Calculated properties

r2SCAN+rVV10 run on rubidium palladium oxide Rb₂PdO₂ (space group Immm) finished: calculated least direct gap = 1.78 eV
HSE06 hybrid DFT run on zinc nickel fluoride ZnNiF₆ (space group R3̄) finished: calculated least direct gap = 3.70 eV
HSE06 hybrid DFT run on silver thioaluminate (space group P3m1) finished: calculated least direct gap = 2.94 eV, density = 4.49 g/cm³, energy above competing phases = 75 meV/atom; vs lab value: AgAlS2 (I-42d): band gap 3.13 eV (single crystal, room-temperature gap); AgAlS2 (chalcopyrite, I-42d): density 3.94 g/cm³
r2SCAN+rVV10 run on Mo2CF2 (space group P-3m1) finished: calculated least direct gap = 1.23 eV